triclinic Sr2MgMoO6: calculated and measured properties

Volume. Experiment gives 12.29 Å³/atom (diffraction). Calculations give 12.27 Å³/atom with HSE06, 12.16 Å³/atom with PBEsol, 12.3 Å³/atom with r2SCAN, 12.19 Å³/atom with PET-OMAD-S (machine-learned potential), 12.27 Å³/atom with AM05 and 12.68 Å³/atom with PET-OMat-S (machine-learned potential).

Band gap. Measurements give 2.7 eV (optical gap, at room temperature, from the onset of optical absorption). Calculations give 2.22 eV with PBEsol, 3.60 eV with HSE06, 2.93 eV with TASK, 2.51 eV with MS-PBEl, 4.33 eV with PBE0, 2.19 eV with WC, 2.57 eV with r2SCAN, 2.25 eV with AM05 and 5.05 eV with PBE0-1/3.